First-principles data

## tetragonal Al2RhTi (I4/mmm, No. 139)
SevenNet-0 (machine-learned potential) results
remark: doubtful; without LO-TO splitting
highest phonon wavenumber at q = 0 (without LO–TO splitting): 291 1/cm

## tetragonal NbAlSr2O6 (P4/mmm, No. 123)
MACE-MPA-0 (machine-learned potential) results
remark: without LO-TO splitting
highest phonon wavenumber at q = 0 (without LO–TO splitting): 695 1/cm

## orthorhombic WMg (Cmmm, No. 65), -3% biaxial strain in the (010) plane
PET-OMat-S (machine-learned potential) results
remark: without LO-TO splitting
highest phonon wavenumber at q = 0 (without LO–TO splitting): 337 1/cm

## rhombohedral AlInO3 (R3c, No. 161)
DFT (PBE) results
remark: without LO-TO splitting
highest phonon wavenumber at q = 0 (without LO–TO splitting): 656 1/cm

## TeSe (P3221)
PBE+D3(BJ) results
remark: without LO-TO splitting
highest phonon wavenumber at q = 0 (without LO–TO splitting): 176 1/cm

## Hf2Ag (I4/mmm)
r2SCAN meta-GGA results
remark: without LO-TO splitting
highest phonon wavenumber at q = 0 (without LO–TO splitting): 162 1/cm

## trigonal MoZr2N3 (P-3m1, No. 164)
PET-MAD-S 1.6 (machine-learned potential) results
remark: without LO-TO splitting
highest phonon wavenumber at q = 0 (without LO–TO splitting): 560 1/cm

## cubic ZnTe, -1.2% biaxial strain in the (001) plane
DFT (PBE) results
remark: without LO-TO splitting
highest phonon wavenumber at q = 0 (without LO–TO splitting): 172 1/cm
observed: unstrained ZnTe (zinc blende, F-43m): highest zone-centre phonon = 177 cm⁻¹ (single crystal, 300 K, off-resonance Raman)

## tetragonal ordered InP0.25As0.75 (I-42m, No. 121)
GFN1-xTB (tight binding) results
remark: without LO-TO splitting
highest phonon wavenumber at q = 0 (without LO–TO splitting): 324 1/cm

## LaCuOSe (P4/nmm)
DFT (PBEsol) results
remark: without LO-TO splitting
highest phonon wavenumber at q = 0 (without LO–TO splitting): 437 1/cm

## tetragonal LiNaAsPN4 (I-4, No. 82)
PET-OMAD-S (machine-learned potential) results
remark: without LO-TO splitting
highest phonon wavenumber at q = 0 (without LO–TO splitting): 932 1/cm

## rhombohedral CSi7 (R3, No. 146)
DFT (PBE) results
remark: without LO-TO splitting
highest phonon wavenumber at q = 0 (without LO–TO splitting): 657 1/cm